DFT results

Ru6CuRhAl16 in C2/m | GGA-PBEsol | DOS near E<sub>F</sub> (about ±0.4 eV) 0.265 states/eV per atom | mixing energy relative to Ru<sub>3</sub>CuAl<sub>8</sub> and Ru<sub>3</sub>RhAl<sub>8</sub> in the Immm structure -3.602 meV/atom
intermetallic Y<sub>5</sub>Pd<sub>2</sub>Ag in Fmmm, neutral V<sub>Y</sub> center (3-fold site), 32-atom cell, from the pure elements | optB88-vdW (remark: doubtful: it includes the strain energy of another functional's geometry) | formation energy 1.83 eV
Sr<sub>2</sub>PtZn<sub>3</sub>Ge<sub>4</sub> (strontium platinum zinc germanide) in P-4m2 | HSE06 hybrid DFT | DOS near E<sub>F</sub> (about ±0.4 eV) 0.300 states/eV per atom
platinum digermanide (PtGe<sub>2</sub>) in Pnnm, (110) facet, 8.5 Å film | GGA-PBEsol | γ<sub>surf</sub> 1.11 J m-2
Ca<sub>4</sub>IrO<sub>6</sub> (calcium iridium oxide) in R-3c | HSE06 hybrid DFT | theoretical largest gap near E<sub>F</sub> 2.645 eV | theoretical E<sub>LUMO</sub> − E<sub>HOMO</sub> 0.990 eV | largest local spin magnetic moment μ<sub>spin</sub> 0.693 μB [expt.: ordered moment = 0.42 μB (for Ir, 4 K, neutron powder diffraction)]
Si<sub>2</sub>CN<sub>4</sub> in Pc, Fe<sub>Si</sub> center, 1 in 8 | HSE06 hybrid DFT | theoretical largest gap near E<sub>F</sub> 2.443 eV | theoretical E<sub>LUMO</sub> − E<sub>HOMO</sub> 0.668 eV | total magnetic moment per cell 4 μB | largest local spin magnetic moment μ<sub>spin</sub> 3.965 μB
Zr<sub>2</sub>Ti<sub>2</sub>CrN<sub>5</sub> (zirconium titanium chromium nitride) in I4mm, (110) facet, 6.6 Å film | HSE06 hybrid DFT (remark: not the ground state) | magnetic moment per atom 0.32 μ_B/atom
strontium zinc oxide (SrZnO<sub>2</sub>) in Pnma, (010) facet, 8.3 Å film | HLE16 | VBM depth below vacuum 5.15 eV